DFT results

crystal  symmetry  case  theory  remark  result  observed
GeSi5N8  I-4  neutral Si vacancy (site 2 of 2), 28-atom cell  r2SCAN+D3(BJ)  -  net spin magnetic moment per cell 4 μ_B; largest local magnetic moment (spin contribution) 0.271 μ_B  -
BaMgGe  -  thin (100)-oriented layer, about 12 Å thick  r²SCAN  -  vacuum work function 2.89 eV  -
monoclinic ordered Hf<sub>0.5</sub>Ti<sub>0.5</sub>O<sub>2</sub>  P2/c, No. 13  -  HSE  -  computed direct band gap 4.752 eV  -
monoclinic NiNbO<sub>4</sub>  P2/c, No. 13  (001) face, 9.9 Å film  r2SCAN+rVV10  -  conduction band minimum below the vacuum level 7.00 eV  -
tetragonal barium calcium tungstate  I4/m, No. 87  lanthanum replacing barium, 1 in 6  GGA-PBEsol  -  energy of substitution 0.04 eV  -
B1 barium sulfide  -  (110) face, 6.8 Å film  BLYP+D3(BJ)  -  computed band-gap energy 1.13 eV  bulk BaS (Fm-3m): band gap 3.88 eV
monoclinic LiSbSe<sub>2</sub>  Cm, No. 8  (010) face, 11.4 Å film  GGA-PBEsol  -  valence band maximum below the vacuum level 5.03 eV  -
BaSrIn2O5  Cc  -  HSE  -  computed largest eigenvalue gap in the neighborhood of the Fermi level 2.217 eV; computed HOMO-LUMO gap 2.217 eV  -
LaTiTaO6  P312  (11-20) surface, 7.9 Å film  GGA-PBE  -  γ<sub>surf</sub> 1.08 J/m^2  -
CrB-type niobium monoboride  -  (001) face, 4.7 Å film  vdW-DF-C09  -  average DOS within approximately ±0.2 eV of the Fermi level 0.377 states/eV per atom  -
trigonal ordered Ge<sub>0.5</sub>SiSn<sub>0.5</sub>C  P3m1, No. 156  (11-20) face, 3.5 Å film  GGA-PBE  -  valence band maximum below the vacuum level 4.64 eV  -
Ta2RuCo  P4/mmm  (110) surface, 8.5 Å film  r²SCAN  -  average DOS within approximately ±0.2 eV of the Fermi level 0.817 states/eV per atom  -
orthorhombic CoPtNi  Imm2, No. 44  (010) face, 5.4 Å film  GGA-PBE  doubtful  magnetization M 0.67 Bohr magnetons per atom  -
rhombohedral ScTiCN  R3m, No. 160  (11-20) face, 9.4 Å film  PET-OMAD-S (machine-learned potential)  -  γ<sub>surf</sub> 2.87 J/m^2  -
monoclinic Cu<sub>3</sub>Al  P2<sub>1</sub>/m, No. 11  (010) face, 6.7 Å film  PBE+D3  doubtful: it includes the strain energy of another functional's geometry  γ<sub>surf</sub> 2.14 J/m^2  -
Zr3CN2  P-3m1  neutral C vacancy, 24-atom cell  GGA-PBEsol  -  average outward relaxation of the first-neighbor shell around the defect 0.066 Å; maximum atomic displacement in the host lattice 0.066 Å  -